LDA gives O2Sn in P42/nmc, tetragonal an average volume per atom of 11.3 Å3/atom. In the lab, O2Sn (P42/mnm) shows a volume of 11.92 Å³/atom (diffraction).
r2SCAN+D3(BJ)-ATM gives Hf3Se8Sn in P-3m1, trigonal an average volume per atom of 25.9 Å3/atom.
PET-OMat-S+D3(BJ) (machine-learned potential) predicts that AlB5N3P3 in C2, monoclinic has a lowest optical phonon frequency at Γ (imaginary shown as negative) of -53.24 cm-1.
SevenNet-l3i5 (machine-learned potential) gives KLiTe in P4/nmm, tetragonal (under biaxial strain of +2% in the (001) plane, other dimensions fixed) a lowest optical phonon frequency at Γ (imaginary shown as negative) of 59.15 cm-1.
revPBE gives antiperovskite Sc3AlC in Pm-3m an average volume per atom of 18.7 Å3/atom.
GW (G0W0@PBE) predicts that Mo2SSe3 in P3m1 (remark: doubtful) has a theoretical minimum direct energy gap of 2.536 eV.
PBEsol predicts that B2NP in R3m (+2.4% uniaxial strain along [0001], other dimensions held) has a strain energy of 8.970 meV atom⁻¹ and a σ (uniaxial, tension positive) of 13.67 GPa.
PBEsol predicts that Na2Nb4O11 in C2/m (remark: doubtful) has a CBM effective mass of 1.41 m₀.
PBEsol gives N2RuZr in R-3m, rhombohedral a theoretical band gap Eg of 0.41 eV.
LDA predicts that CrN2Nb in P3m1, trigonal has a net spin moment of 0.32 Bohr magnetons per atom.
PBEsol gives As2CdSi in R3m, rhombohedral an enthalpy of formation of 0.07 eV atom⁻¹. In experiments on As2CdSi (I-42d), the formation enthalpy is -74.5 kJ/mol.
HSE06 predicts that O6PbSrTiZr in P4mm, tetragonal has a theoretical band gap Eg of 3.34 eV.
PET-OMAD-S+D3(BJ) (machine-learned potential) predicts that rhombohedral GaLaO3 in R-3c, rhombohedral (ε_biax = +1.2% in the (0001) plane) has an average volume per atom of 11.9 Å3/atom. Measurements on unstrained GaLaO3 (R-3c) find a volume of 11.91 Å³/atom (diffraction).
MACE-MPA-0 (machine-learned potential) predicts that Mg6SeTe5 in Cmmm, orthorhombic (ε_biax = +1.6% in the (001) plane) has a lowest optical phonon frequency at Γ (imaginary shown as negative) of -104.4 cm-1.
PET-OMAD-S (machine-learned potential) predicts that CdCl3Mg2Sb in P4/mmm, tetragonal has an average volume per atom of 24.2 Å3/atom.
SevenNet-l3i5 (machine-learned potential) predicts that AlLa3O6 in R32, rhombohedral has a lowest optical phonon frequency at Γ (imaginary shown as negative) of 82.85 cm-1.
PBEsol predicts that C4Hf4PtSn in P3m1, trigonal has an enthalpy of formation of -0.12 eV atom⁻¹.
PBE predicts that Al2Ni3P in R-3m, rhombohedral has an average volume per atom of 12.2 Å3/atom.
PBE predicts that Ga2PSb in P3m1 (+2% biaxial strain in the (0001) plane) has a (0001) out-of-plane strain of -0.664 %.
PBEsol gives CdCl2 in Pbcn, orthorhombic an average volume per atom of 23.9 Å3/atom. When CdCl2 (R-3m) is measured, the volume is 24.94 Å³/atom (diffraction).
rigid-ion Morse (force field) predicts that MgTiO3 in Pm-3m (remark: without LO-TO splitting) has a top zone-centre optical mode of 788 cm-1. In the lab, MgTiO3 (R-3) shows a highest zone-centre phonon of 714 cm⁻¹ (powder, 293 K, Raman spectroscopy).
PBE predicts that HfO6Sr2Ti in I4/m, tetragonal (remark: doubtful) has a directionally averaged hole effective mass (harmonic mean) of 1.840 m₀.
RPBE predicts that CoFeSeTe in Pmm2, orthorhombic (ε_biax = -1.5% in the (001) plane) has a DOS within ~0.2 eV of EF of 0.592 states/eV per atom and a mean carrier speed at the Fermi energy of 3.053 10⁵ m/s.
GFN1-xTB (tight binding) gives ordered Ge0.9Si0.1 in R3m, rhombohedral (ε_biax = +1.5% in the (10-10) plane) a theoretical band gap Eg of 0.00 eV.